Computed values

Compound; Symmetry; Case; Functional; Result; lab value
FeNbF6; Fm-3m; -; MVS; net magnetic moment 0.38 μB per atom; -
Zr5TiN6; P-3m1; -; r²SCAN; density of states within about 0.4 eV of the Fermi level 0.348 states/eV per atom; -
GaBr2I; C2/m; -; HSE06+D3; "shortest distance from Br to its first shell of neighbours 2.272 Å; longest distance from Br to its first shell of neighbours 2.472 Å"; -
Cu2Bi2O2SSe; P4mm; +2.4% axial strain in the [001] direction; r²SCAN+D3(BJ); calculated smallest direct gap 0.918 eV; unstrained BiCuOS0.5Se0.5 (alloy, P4/nmm): band gap 0.89 eV (infrared diffuse reflectance)